DFT results

Calculations on Zn2TiO4 [P4122] with DFT (r2SCAN) yield a volume of 10.8 Å³/atom. As measured, Zn2TiO4 (P4122) has a volume of 10.81 Å³/atom (diffraction).

With DFT (r2SCAN), we obtain for KGeP [P6$_{3}$mc, no. 186] a magnetic moment of 0.00 μB/atom.